First-principles data

MACE-MPA-0 (machine-learned potential) gives 1T-palladium diselenide (P-3m1) (-1.2% axial strain in the [0001] direction) a V/N of 20.3 A^3/atom. When unstrained PdSe2 (Pbca) is measured, the volume is 21.20 Å³/atom (diffraction).
GFN1-xTB (tight binding) gives CuAg6 (R-3) a V/N of 18.3 A^3/atom.